Simulation summary

According to HSEsol, a Co substitutional on Al in FeSi-type PdAl (sublattice concentration 1/16) has a density of states within about 0.4 eV of the Fermi level of 0.261 states/eV per atom, a spin polarisation near the Fermi level of 6.91 %, a net spin moment of the cell of 2.216 μB and a largest spin moment on one atom of 2.514 μB.

At the HSE06 level, FeCoSi (#62) shows a density of states within about 0.4 eV of the Fermi level of 0.257 states/eV per atom, a spin polarisation near the Fermi level of -20.00 % and a largest spin moment on one atom of 3.017 μB.

According to BLYP, a neutral vacancy on the Zn sublattice in AuCu5Zn2 (#55) (32 atoms per supercell) has a density of states within about 0.4 eV of the Fermi level of 0.281 states/eV per atom.

According to optB88-vdW, Zr substituting for Nb (7-fold site) in Nb2B3 (Cmcm) (25% Zr) has a density of states within about 0.4 eV of the Fermi level of 0.276 states/eV per atom.

According to PBEsol, PbGe4 (#44) has a density of states within about 0.4 eV of the Fermi level of 0.119 states/eV per atom.

According to r²SCAN, Y3Fe4Si4 (#217) has a density of states within about 0.4 eV of the Fermi level of 0.815 states/eV per atom.

According to r2SCAN+SOC, Zr2Ta2AlC3 (#156) has a density of states within about 0.4 eV of the Fermi level of 0.309 states/eV per atom.

According to HSE06, a Sc substitutional on Hf in HfRu3C (#221) (sublattice concentration 1/8) has a density of states within about 0.4 eV of the Fermi level of 0.211 states/eV per atom.

At the r2SCAN+SOC level, a Li substitutional on vanadium (7-fold site) in V5S4 (#87) (sublattice concentration 1/15) (remark: doubtful: the average over energy may be far from the value at the Fermi level itself, and can even change the other way) shows a density of states within about 0.4 eV of the Fermi level of 0.556 states/eV per atom.

At the LDA level, a neutral vacancy on the Mg sublattice in Ba2Mg3Al (#166) (24 atoms per supercell) shows a density of states within about 0.4 eV of the Fermi level of 0.824 states/eV per atom.

According to HSE06, neutral Ge on the Sn site in Yb2SnGe2 (#127) (30 atoms per supercell) (remark: doubtful) has a density of states within about 0.4 eV of the Fermi level of 0.360 states/eV per atom.

According to HSE06, La substituting for Sr (site 3 of 3) in Sr5Au4Ge (P4/mmm) (1 in 20) has a density of states within about 0.4 eV of the Fermi level of 0.509 states/eV per atom.

According to PBEsol, NiCo2Pt (#156) has a density of states within about 0.4 eV of the Fermi level of 1.062 states/eV per atom, a spin polarisation near the Fermi level of -57.98 % and a largest spin moment on one atom of 1.798 μB.

At the HSE12s level, Mg3ZnGa4 (P-1) shows a density of states within about 0.4 eV of the Fermi level of 0.308 states/eV per atom.

According to HSE06, a neutral vacancy on the Ca sublattice (14-fold site) in Ca3Pd2Sn3 (#2) (32 atoms per supercell) (remark: doubtful: the average over energy may be far from the value at the Fermi level itself, and can even change the other way) has a density of states within about 0.4 eV of the Fermi level of 0.371 states/eV per atom.

According to PBEsol, a neutral vacancy on the O sublattice (site 1 of 2) in Ba2LaFe3O9 (#164) (45 atoms per supercell) has a density of states within about 0.4 eV of the Fermi level of 0.356 states/eV per atom, a spin polarisation near the Fermi level of -47.26 %, a net spin moment of the cell of 30.48 μB and a largest spin moment on one atom of 2.882 μB.

At the r²SCAN level, MnFe8Pt3 (#65) (remark: not the ground state) shows a density of states within about 0.4 eV of the Fermi level of 0.703 states/eV per atom, a spin polarisation near the Fermi level of -67.56 % and a largest spin moment on one atom of 3.765 μB.

According to r2SCAN+SOC, Sc3RhAl3Si2 (#189) has a density of states within about 0.4 eV of the Fermi level of 0.332 states/eV per atom.

At the HSE06 level, a neutral Sc-on-Rh antisite (site 1 of 3) in La2ScRh4P3 (P-4m2) (30-atom cell) shows a density of states within about 0.4 eV of the Fermi level of 0.347 states/eV per atom.

According to HISS, a Ti substitutional on Nb in ordered Ta0.5Nb0.5W (#216) (sublattice concentration 1/8) has a density of states within about 0.4 eV of the Fermi level of 0.630 states/eV per atom.

According to WC, As substituting for O in RuO2 (Pa-3) (1 in 16) has a density of states within about 0.4 eV of the Fermi level of 0.606 states/eV per atom.

According to BLYP, a neutral vacancy on the Cu sublattice (site 2 of 2) in AgCu2I4 (#82) (35 atoms per supercell) has a density of states within about 0.4 eV of the Fermi level of 0.865 states/eV per atom.

According to r2SCAN+rVV10, a neutral vacancy on the Ni sublattice (11-fold site) in Ni8InSn2 (#71) (33 atoms per supercell) has a density of states within about 0.4 eV of the Fermi level of 0.879 states/eV per atom.

At the r2SCAN+rVV10 level, MnGa4 (#229) shows a density of states within about 0.4 eV of the Fermi level of 0.238 states/eV per atom and a largest spin moment on one atom of 1.898 μB. Experiment gives it an ordered moment of 0.8 μB (cubic PtHg4 type, for Mn, 1.5 K, neutron powder diffraction).

At the LDA level, IrRh2Zn (I4/mmm) shows a density of states within about 0.4 eV of the Fermi level of 0.851 states/eV per atom.

At the HSE06 level, Ru3CuAl4 (#123) shows a density of states within about 0.4 eV of the Fermi level of 0.236 states/eV per atom, a shear modulus (Hill average) of 114.7 GPa, a Young's modulus (Hill average) of 287.3 GPa, an elastic constant C11 of 364.6 GPa, an elastic constant C12 of 105.5 GPa and an elastic constant C13 of 121.6 GPa.

At the r²SCAN level, Si substituting for C (next to 3 Nb and 3 Zr) in ZrNb3C4 (R-3m) (1 in 16) shows a density of states within about 0.4 eV of the Fermi level of 0.324 states/eV per atom.

At the PBEsol level, Sc2Ni3Cu3 (#155) shows a density of states within about 0.4 eV of the Fermi level of 0.560 states/eV per atom.

According to PBEsol, neutral Cu on the Te site in Sc6CuTe2 (#189) (27 atoms per supercell) has a density of states within about 0.4 eV of the Fermi level of 1.255 states/eV per atom.

At the r²SCAN level, an O substitutional on S in 1T-tantalum disulfide (x_O = 5.56%) (remark: doubtful: the cells may differ in a second way, such as a distortion that only some of them made, so their differences needn't come from the stated change) shows a density of states within about 0.4 eV of the Fermi level of 0.376 states/eV per atom.

At the WC level, Sr6CuAg5Zn6 (#189) shows a density of states within about 0.4 eV of the Fermi level of 0.615 states/eV per atom.

At the optPBE-vdW level, Ba2VO4 (#139) shows a density of states within about 0.4 eV of the Fermi level of 0.440 states/eV per atom, a spin polarisation near the Fermi level of 76.28 % and a largest spin moment on one atom of 0.803 μB.